Calculations on BeAl6O10 (space group P21/c) with BEEF-vdW, with its ensemble's spread yield a ΔH_f of -3.00 eV per atom. As measured, BeAl6O10 (phase not stated) has a formation enthalpy of -1342.6 kcal/mol, or -3.4248 eV/atom (298 K).
With HSE06, we obtain for ErAu2 (space group I4/mmm) an average volume per atom of 20.3 Å^3/atom. When ErAu2 (I4/mmm) is measured, the volume is 19.94 Å³/atom (diffraction).
With r²SCAN0, we obtain for BaMnF4 (space group Cmc21) an average volume per atom of 15.7 Å^3/atom. When BaMnF4 (Cmc21) is measured, the volume is 15.93 Å³/atom (245 K, diffraction).
Calculations on cubic SiB6 with PBE+D3 (remark: D3 may have made this false; from a calculation that gave no moduli) yield a C11 of 428 GPa, a C12 of 26.5 GPa, a C13 of 26.5 GPa, a C33 of 428 GPa, a C44 of -12.3 GPa and a C66 of -12.3 GPa.